Calculated properties

Compound & Symmetry & Case & Method & Remark & Result & experimental value \\
\hline
crystal of GaSe grown at anion share 1 and a temperature of 600 °C, with arsenic doping of 10^15.3 per cm³ & - & - & our DFT code (r²SCAN) & an upper limit & log10 of the compensating charge density in e/cm³ 12 & - \\
cubic K2 O6 Sn1 W1 & No. 225 & - & r2SCAN & - & calculated direct band gap 3.43 eV & - \\
monoclinic Os1 P1 S1 (001) surface & No. 14 & - & r2SCAN & - & electron work function 4.97 eV & - \\
Cu3CdZnIn & Pmma & - & r2SCAN & - & ρ_calc 9.00 g/cm³; energy relative to the most stable decomposition products 11 meV per atom; cohesive energy per atom 2.82 eV atom⁻¹; D(EF) 0.23 per eV per atom & - \\
ScCl3 & R-3 & - & optB86b-vdW & - & V/N 25.5 Å³/atom & volume 26.11 Å³/atom (293 K, diffraction) \\
monoclinic B1 H1 O4 Zn2 (100) surface & No. 4 & - & r²SCAN+rVV10 & - & ionization potential (IP) 6.30 eV & - \\
orthorhombic O2 Pb1 & No. 62 & - & r2SCAN & - & V/N 14.7 Å³/atom & O2 Pb1 (P42/mnm): volume 13.88 Å³/atom (diffraction) \\
tetragonal Cu1 O1 Se1 Y1 (001) surface & No. 129 & - & learned potential, on a structure that it relaxed and DFT didn't & - & ML-potential ΔE_ads(CO) on the ML-relaxed, not DFT-relaxed, structure -0.50 eV & - \\
CF2I(CN) & - & - & VASP (PBE-MBD) & - & E_latt 41.5 kJ mol⁻¹; molar specific volume 81.5 cm³/mol & - \\
CdTeO4 & P21/c & - & r²SCAN+rVV10 & - & V/N 12.4 Å³/atom & - \\
MAX-phase Hf₂SnN & - & - & r2SCAN & - & ΔEf -1.09 eV atom⁻¹ & - \\
orthorhombic Cu1 P1 Zn1 (001) surface & No. 62 & - & PET-MAD (on structures that it relaxed, not DFT) & - & H₂O dissociation barrier starting from the gas-phase molecule, with energies and relaxed structures from a machine-learned interatomic potential 0.15 eV; dissociation barrier of adsorbed H₂O (MLIP, on MLIP-relaxed structures) 0.66 eV & - \\
Lu2YPt & Pnma & - & BEEF-vdW & - & V/N 26.5 Å³/atom & - \\
orthorhombic In1 Mg1 Ni2 Y4 & No. 38 & - & r2SCAN & - & ρ_calc 5.29 g/cm³; energy relative to the most stable decomposition products 37 meV per atom; cohesive energy per atom 4.10 eV atom⁻¹; D(EF) 0.59 per eV per atom & - \\
40-µm-thick 4H-SiC layer with a doping concentration of 2 × 10¹⁵ cm⁻³ & - & - & Golden-rule ionisation rates on PBE orbitals with energies corrected to HSE06 & - & hole ionization threshold 4.32 eV & - \\
hexagonal Li1 Pt1 (0001) surface & No. 187 & different surface termination & PBE & - & surface energy σ 1.38 J m⁻² & - \\